{"compound": "Ge4Si5O18", "space_group": "C2/c", "method": "r2SCAN meta-GGA", "remark": "without LO-TO splitting", "top optical phonon [cm⁻¹]": 1206}
{"compound": "c-zirconium(IV) nitride", "space_group": "I-43d", "system": "carriers: holes", "method": "a model fitted to full electron-phonon transport (PBEsol, on bands fitted to HSE06's, with spin-orbit coupling)", "peak power factor with holes [μW/(cm K²)]": 23}
{"compound": "thallium antimony sulfide (TlSbS2)", "space_group": "P2_1/c", "method": "r2SCAN+rVV10", "volume [Å³ per atom]": 28, "observed": "TlSbS2 (P-1): volume 26.66 Å³/atom (diffraction)"}
{"compound": "Na4GaVO4 (sodium gallium vanadium oxide)", "space_group": "R-3m", "method": "r2SCAN meta-GGA", "shear modulus [GPa]": 21, "Young's modulus [GPa]": 56}
{"compound": "Mg5Si3 (magnesium silicide)", "space_group": "P6_3/mcm", "method": "r2SCAN meta-GGA", "net moment [μB per atom]": 0.0}
{"compound": "molybdenum diboride (MoB2)", "space_group": "R-3m", "system": "spin-orbit: if heavy", "method": "linear response in r2SCAN", "electron-phonon coupling λ": 0.15}
{"compound": "ScMgAl2 intermetallic", "space_group": "P3m1", "method": "r2SCAN meta-GGA", "resistivity at 300 K of a square wire 8 nm wide in r2SCAN, with any correction for spin-orbit coupling [μΩ cm]": 48.3, "Drude lifetime of the electrons at 300 K in r2SCAN, with any correction for spin-orbit coupling [fs]": 12.3, "phonon-limited resistivity at 77 K by Ziman's formula in r2SCAN, with any correction for spin-orbit coupling [μΩ cm]": 4.73, "plasma energy in r2SCAN, with any correction for spin-orbit coupling [eV]": 3.22, "rise of the phonon-limited resistivity with temperature at 300 K in r2SCAN, with any correction for spin-orbit coupling [% per K]": 0.379, "ratio of the highest to the lowest resistivity by direction in r2SCAN, with any correction for spin-orbit coupling": 2.12}
{"compound": "SbNOF6", "space_group": "P-1", "method": "r2SCAN+rVV10", "energy of formation [eV per atom]": -1.9}
{"compound": "CsInO2", "space_group": "Pbca", "method": "r2SCAN meta-GGA", "shear modulus [GPa]": 18, "Young's modulus [GPa]": 49}
{"compound": "Ba2AgF8 (barium silver fluoride)", "space_group": "Immm", "method": "r2SCAN meta-GGA", "volume [Å³ per atom]": 15}
{"compound": "CaTl2SiO4", "space_group": "C222_1", "method": "HSE06 hybrid DFT", "computed band gap [eV]": 3.6}
{"compound": "SrCu3Sn4O12 (strontium copper tin oxide)", "space_group": "Im-3", "method": "r2SCAN+U", "energy of formation [eV per atom]": -1.8}
{"compound": "AgHg2GaTe4", "space_group": "I-4", "method": "r2SCAN+rVV10", "remark": "without scattering by electrons", "lattice thermal conductivity along a at 300 K by the Boltzmann equation in r2SCAN [W/(m K)]": 0.63, "lattice thermal conductivity along b at 300 K by the Boltzmann equation in r2SCAN [W/(m K)]": 0.63, "lattice thermal conductivity along c at 300 K by the Boltzmann equation in r2SCAN [W/(m K)]": 0.55, "mean lattice thermal conductivity with one isotope of each element at 300 K by the Boltzmann equation in r2SCAN [W/(m K)]": 0.61, "lattice thermal conductivity in its best direction at 300 K by the Boltzmann equation in r2SCAN [W/(m K)]": 0.63}
{"compound": "Pr2ReC2 (praseodymium rhenium carbide)", "space_group": "Pnma", "method": "r2SCAN meta-GGA", "density [g/cm³]": 8.71, "energy above competing phases [meV/atom]": -44, "states at Fermi level [per eV per atom]": 0.37}
{"compound": "Al5IrCo3Fe4Si3", "space_group": "R3m", "method": "DFT (PBEsol)", "density [g/cm³]": 7.57, "energy above competing phases [meV/atom]": 44, "states at Fermi level [per eV per atom]": 0.17}
{"compound": "VO(PO4)", "space_group": "P4/n", "method": "r2SCAN+U", "net moment [μB per atom]": 0.0}